DFT results

compound, space group, case, theory, remark, result, experimental value
HfTi₃Si₂C₆, No. 156, -, PBEsol, -, lowest zone-centre optic mode frequency (negative when imaginary) 29.70 1/cm, -
Ru₅Ge, No. 10, -, PBEsol, doubtful: it relaxed to a cell whose proportions differ from the given one's by over 8%; without LO-TO splitting, highest-frequency Γ mode without LO–TO splitting 246 1/cm, -
NiCuSn4, P4/mmm, -, HSE12s, without LO-TO splitting, highest-frequency Γ mode without LO–TO splitting 168 1/cm, -
PtAg₃, No. 123, -, PBEsol, -, calculated bandgap 0.0 eV, -
ScNaTe2, P-3m1, -, r²SCAN, doubtful: two programs disagree under PBEsol, c-axis lattice thermal conductivity at 300 K 1.400 W/mK, -
La2InGe, Amm2, -, SevenNet-0 (machine-learned potential), without LO-TO splitting, highest-frequency Γ mode without LO–TO splitting 131 1/cm, -
vanadium diantimonide, No. 140, biaxially strained by -1% in the (110) plane, PBEsol, -, volume 19 Å^3/atom, "unstrained VSb2 (I4/mcm): volume = 20.18 Å³/atom (293 K, diffraction)"
Cs₂Na₂Mg₄As₃P, No. 107, at p = 8 GPa, vdW-DF-C09, -, calculated minimum direct energy gap 1.159 eV, -
lead dioxide, No. 62, -, optB88-vdW, doubtful: it includes the strain energy of another functional's geometry, formation energy from the elements -1.1 eV per atom, "PbO2 (tetragonal, P42/mnm): formation enthalpy = -277.4 kJ/mol, or -0.9584 eV/atom (298 K)"
cobalt sulfarsenide, No. 31, "+3.6% shear, axes [010] and [001]", OFR2, -, density of states within about 0.2 eV of the Fermi energy 0.057 states/eV per atom; E_strained − E_unstrained 7.766 meV/atom; τ 4.758 GPa, -
CdSc₄P₄S, No. 160, -, HSE06, -, calculated minimum direct energy gap 2.268 eV, -
In₂Al₂NSb₃, No. 38, -, HSE06, doubtful: the gap is so narrow that the bands may be inverted, CBM effective mass 0.40 m_e, -
Rb2HfCl6, R-3, -, r2SCAN+D3(BJ)-ATM, -, formation energy from the elements -2.4 eV per atom, -
RuTiAl, I4mm, +6.75% shear strain between [110] and [001], PBEsol, -, magnetic moment 0.0 μB per atom, -
HfPtSe3Te, P3m1, -0.75% biaxial strain in the (0001) plane, HSE06+D3(BJ), -, volume 23 Å^3/atom, -
Ti3C2, C2/m, -, SCAN, -, density of states within about 0.2 eV of the Fermi energy 0.404 states/eV per atom, -
ordered Pd₂Si₀.₇₅Ge₀.₂₅, No. 107, -, PET-OMat-S (machine-learned potential), -, polycrystalline shear wave velocity 2.016 km s⁻¹; ΘD (elastic) 274.3 K, -
Sc2YAl2N5, R3m, +3% biaxial strain in the (0001) plane, PBEsol, -, E_strained − E_unstrained 27.60 meV/atom; half-trace of the in-plane stress tensor (compression negative) 13.18 GPa, -
Nb₃Mo₂Ru, No. 123, -, MS0, -, volume 16 Å^3/atom, -
Al₃AsSb₂, No. 156, biaxially strained by -0.8% in the (0001) plane, r²SCAN, -, a 4.221 Å; c lattice constant 10.47 Å; density 4.103 g/cc; average distance from each atom to its closest neighbor 2.558 Å; minimum distance from Sb to its nearest neighbors 2.623 Å; maximum first-shell bond length around antimony 2.669 Å, -
B1 zinc oxide, -, "uniaxial strain ∥ [001]: +1.5%, transverse dimensions constant", PET-MAD-S 1.6 (machine-learned potential), -, E_strained − E_unstrained 1.615 meV/atom; stress along the uniaxial loading direction (positive for tension) 3.423 GPa, -
SrCaNI, No. 164, -, PBEsol, -, lowest zone-centre optic mode frequency (negative when imaginary) 49.00 1/cm; mean high-frequency relative permittivity 5.809; polarization-averaged long-wavelength refractive index 2.410; refractive index difference ne − no 0.012, -
NiAu₂Zn, No. 47, -, r2SCAN+rVV10, -, volume 14 Å^3/atom, -
RbCdYBr₃Cl₃, No. 1, -, PBEsol, doubtful, hole effective mass mh* harmonically averaged over directions 2.437 m_e, -
MnPt₄, No. 87, -, r²SCAN, not the ground state, formation energy from the elements -0.3 eV per atom, -
Sc₂Zr₂BiSb, No. 107, fixed Sc₂Ti₂BiSb cell, r²SCAN, without LO-TO splitting, highest-frequency Γ mode without LO–TO splitting 248 1/cm, -
KLiCdS₂, No. 156, -, PBEsol, -, volume 23 Å^3/atom, -
Fe₃Co₄Ga, No. 123, -, SevenNet-0 (machine-learned potential), -, formation energy from the elements -0.1 eV per atom, -
Cs₂K₂Mg₄SbAs₃, No. 107, -, r2SCANh, -, volume 31 Å^3/atom, -
WRh3, Pm-3m, -, HSE06, -, calculated bandgap 0.0 eV, -
CdZnSc₄O₈, No. 216, -, PET-OMAD-S (machine-learned potential), -, "lowest zone-centre optic mode frequency (negative when imaginary) 114.4 1/cm; isotropic average of the lattice thermal conductivity tensor at 300 K 8.535 W/mK; isotopically pure lattice thermal conductivity κ_pure at 300 K, averaged over x, y and z 8.618 W/mK", -
Ag₂CdZn₃Al₂S₈, No. 1, -, r²SCAN, -, maximum phonon frequency at Γ (simulation cell) 449.3 1/cm, -